| crystal | space group | system | method | remark | result | lab value |
|---|---|---|---|---|---|---|
| YIn2AlO6 | R3, #146 | uniaxial strain ∥ [0001]: -0.8% | PBE | - | harmonic average of the effective mass of holes over crystal directions 2.027 m_0; energy relative to the unstrained structure 0.423 meV atom⁻¹; uniaxial normal stress (compression negative) -1.369 GPa | - |
| SrCaHfRuO6 | I-4, #82 | - | PBEsol | - | total magnetic moment per atom 0.2 μ_B/atom | - |
| FeCo3Se8 | R-3, #148 | - | PBE+U | - | mean density of states in a window of roughly ±0.4 eV centred on EF 0.260 states/eV per atom; electron spin polarization in an energy window around EF 91.91 %; largest single-site spin moment (m_max) 2.273 μB | - |
| β-quartz GeO2 | - | - | LDA | doubtful | harmonic average of the effective mass of holes over crystal directions 2.972 m_0 | - |
| open-framework Si (Si24) | - | - | PBE | doubtful | GH 49.43 GPa; isotropic Young's modulus in the Voigt–Reuss–Hill (VRH) scheme 122.2 GPa; νH 0.236; empirically estimated Vickers hardness 7.464 GPa; longitudinal sound velocity vl (polycrystalline) 8.202 km s⁻¹; transverse sound velocity vt of the polycrystalline aggregate 4.823 km s⁻¹ | Si (Fd-3m): Young's modulus = 161 GPa (polycrystal), Poisson's ratio = 0.28 (298 K), longitudinal speed of sound = 9 km/s (293 K), transverse speed of sound = 5.41 km/s; Si (diamond, Fd-3m): shear modulus = 67 GPa (298 K, in the (111) plane), Knoop hardness = 1150 kgf/mm², or 11.28 GPa (300 K) |
| Na2MnO3 | C2/m | - | PBEsol | not the ground state | ΔEf -1.8 eV atom⁻¹ | - |
| Ru3Al2 | P-6m2 | - | r²SCAN | doubtful: the average over energy may be far from the value at the Fermi level itself, and can even change the other way | mean density of states in a window of roughly ±0.2 eV centred on EF 1.189 states/eV per atom | - |
| WS3 | P6/mmm | - | PBEsol | - | a-axis lattice constant 9.031 Å; cell length c 4.638 Å; ρ_calc 4.258 g/cm^3; ⟨dNN⟩ 2.324 Å; shortest distance between tungsten and a neighbouring atom 2.319 Å | - |
| ScAlGa6O12 | P1, #1 | biaxially strained by +1.5% in the (001) plane | PBE | - | energy relative to the unstrained structure 4.040 meV atom⁻¹; average of the two in-plane principal stresses (tension taken as positive) 3.924 GPa | - |
| Al2NP | P3m1 | -1.2% uniaxial strain along [1-100] | PET-OMAD-S (machine-learned potential) | - | cell volume per atom 15 Å^3/atom | - |
| MoSSe | - | sheet, -1% biaxial strain in its plane | r²SCAN | - | min. optical phonon freq. at Γ (imag. as negative) 134.1 cm^-1 | - |
| wurtzite CdTe | - | initialized in the wurtzite phase | r²SCAN | - | theoretical minimum vertical band gap 1.201 eV | CdTe (P63mc): band gap = 1.47 eV (film, UV-Vis absorption) |
| InAlSb2 | R3m | - | SevenNet-l3i5 (machine-learned potential) | - | cell volume per atom 33 Å^3/atom | - |
| Ga2Pb | P-3m1 | - | PBEsol | - | cell volume per atom 23 Å^3/atom | - |
| SrPbTi2O6 | I-42m, #121 | 8 GPa | PBEsol | - | a-axis lattice constant 5.441 Å; cell length c 7.762 Å; ρ_calc 7.032 g/cm^3; ⟨dNN⟩ 2.067 Å; minimum first-shell distance around O 1.935 Å; longest center-to-vertex distance in the O coordination polyhedron 1.941 Å | - |
| 2H-WSe2 | P63/mmc | - | LDA | - | min. optical phonon freq. at Γ (imag. as negative) 25.42 cm^-1 | - |
| Au5CoSn2 | Pmm2, #25 | 2.5 GPa | r²SCAN | - | electronic DOS g(EF) 0.304 states/eV per atom; electron spin polarization in an energy window around EF -4.89 %; largest single-site spin moment (m_max) 1.905 μB | - |
| Mn2SSe | P-6m2, #187 | - | SevenNet-l3i5 (machine-learned potential) | doubtful: it relaxed to a cell whose proportions differ from the given one's by over 8% | ΔEf -0.4 eV atom⁻¹ | - |
| Ba2ZrSnO6 | Fm-3m, #225 | - | PBE | - | ΔEf -2.8 eV atom⁻¹ | - |
| AlH3 | Pnnm | +2% uniaxial strain along [100], other dimensions held | RPBE | - | energy relative to the unstrained structure 0.338 meV atom⁻¹; uniaxial normal stress (compression negative) 1.755 GPa | - |
| Ge9Si7 | Cm, #8 | - | AM05 | - | ΔEf 0.0 eV atom⁻¹ | - |
| TiCo3Al2 | P-3m1, #164 | - | PBE | - | total magnetic moment per atom 0.2 μ_B/atom | - |
| NbW2MoS8 | Pmm2, #25 | - | LDA | - | mean density of states in a window of roughly ±0.4 eV centred on EF 0.238 states/eV per atom | - |
| zinc-blende InP | F-43m | -1.5% biaxial strain in the (001) plane | GFN1-xTB (tight binding) | - | min. optical phonon freq. at Γ (imag. as negative) 338.4 cm^-1 | - |
| SnSiGe2 | P-4m2, #115 | biaxially strained by +1.5% in the (100) plane | PBE | - | cell volume per atom 26 Å^3/atom | - |
| GdAuIn | P-62m | +4.5% shear strain between [11-20] and [0001] | PBE | - | total magnetic moment per atom 2.4 μ_B/atom | - |
| InTe | R3m, #160 | using the InSe cell parameters | PBE+D3 | without LO-TO splitting | highest-frequency Γ mode without LO–TO splitting 239 cm^-1 | - |
| rock-salt NdS | - | uniaxial strain ∥ [001]: +1.2% | PBE | - | ρ_calc 5.993 g/cm^3; ⟨dNN⟩ 2.889 Å; minimum first-shell distance around Nd 2.889 Å; longest center-to-vertex distance in the Nd coordination polyhedron 2.926 Å; strain averaged over the two transverse directions -0.083 % | unstrained NdS (cubic, Fm-3m): density = 6.24 g/cm³ |
| HfS3 | P2_1/m, #11 | biaxially strained by +4.5% in the (001) plane | PBE0 | - | theoretical minimum vertical band gap 2.964 eV | HfS3 (monoclinic ZrSe3-type, P21/m): smallest direct gap = 2.3 eV (nanostructure, UV-vis-NIR absorption) |
| InGaPAs | R3m | on the lattice of InAlPAs | PBEsol | - | ⟨dNN⟩ 2.428 Å; mean bond length between the Ga site and its 4 nearest neighbours 2.452 Å | - |
| Al4MgZnO8 | F-43m, #216 | biaxially strained by +2% in the (111) plane | SevenNet-l3i5 (machine-learned potential) | - | energy relative to the unstrained structure 9.529 meV atom⁻¹; average of the two in-plane principal stresses (tension taken as positive) 7.594 GPa | - |
| FeTeS | P2_1/c, #14 | uniaxial strain ∥ [010]: +1% | PET-OMAD-S (machine-learned potential) | - | cell volume per atom 17 Å^3/atom | - |